With DFT-PBEsol, we obtain for Ba2SrZr3O9 (Cmmm) an electron effective mass of 0.48 m_e.
With DFT-PBEsol, we obtain for ordered AlAs0.5Sb0.5 (P3m1) a formation energy of -0.23 eV/atom.
Calculations on PtCo3Ge2Si2 (Amm2) with MACE-MPA-0 (machine-learned potential) yield a shear modulus (Hill average) of 51.60 GPa, a Young's modulus (Hill average) of 139.1 GPa, a Poisson's ratio (Hill average) of 0.347, a longitudinal speed of sound in a polycrystal of 4.879 km/s, a transverse speed of sound in a polycrystal of 2.360 km/s and an elastic Debye temperature of 337.2 K.
With PBE+D3(BJ), we obtain for TiSSe (P3m1) a volume of 19.4 Å³/atom.
Calculations on rocksalt sodium fluoride (Fm-3m) with MACE-MPA-0 (machine-learned potential) yield a volume of 13.3 Å³/atom. Experimentally, NaF (Fm-3m) has a volume of 12.49 Å³/atom (341 K, diffraction).
Calculations on Ti2IrCo2Al (Amm2) ((100) plane strained biaxially by +1.5%) with DFT-PBE yield a calculated band gap of 0.00 eV.
With DFT-PBEsol, we obtain for ordered Sn0.5Si0.5O2 (Cmmm) ((001) plane strained biaxially by +1%) an electron effective mass of 0.26 m_e.
Calculations on MnHfO3 (Pnma) with DFT-r2SCAN yield a largest spin moment on one atom of 4.530 μB.
With DFT-PBE, we obtain for tantalum(V) oxide (Pmm2) a hole mass (harmonic mean over directions) of 1.871 m_e.
Calculations on a sheet of PbO (+1% uniaxial strain along a shortest lattice vector) with rev-vdW-DF2 (remark: without LO-TO splitting) yield a highest zone-center phonon of 488 cm-1.
With DFT (LDA), we obtain for Ga4NAs3 (I-42m) a calculated smallest direct gap of 0.216 eV.
With DFT-PBE, we obtain for MgCdZn2O4 (P3m1) (ε_biax = +2% in the (11-20) plane, all other strains zero) an electron effective mass of 0.17 m_e.